* wurtzite ZnO (P63mc), +0.75% biaxial strain in the (0001) plane: DFT (r2SCAN) atomic volume 12 Å^3/atom; vs measured: unstrained ZnO (P63mc): volume = 11.90 Å³/atom (293 K, diffraction)
* C15 CaPt2 (Fd-3m): revPBE atomic volume 19 Å^3/atom
* BGaP<sub>2</sub> (R3m): PET-OMat-S (machine-learned potential) atomic volume 16 Å^3/atom
* B<sub>6</sub>MoTa<sub>2</sub> (R-3m): PET-OMAD-S (machine-learned potential) atomic volume 9 Å^3/atom
* Ti2NbC2N (I4mm): DFT-PBEsol atomic volume 10 Å^3/atom
* rock-salt nickel monohydride: DFT-PBE atomic volume 6 Å^3/atom
* AlN<sub>2</sub>Y (P3m1), 6 GPa: DFT-PBEsol atomic volume 14 Å^3/atom
* dimolybdenum nitride (Mo<sub>2</sub>N) (P4<sub>2</sub>/mnm): PET-OMAD-S (machine-learned potential) atomic volume 12 Å^3/atom; vs measured: Mo2N (I41/amd): volume = 11.76 Å³/atom (diffraction)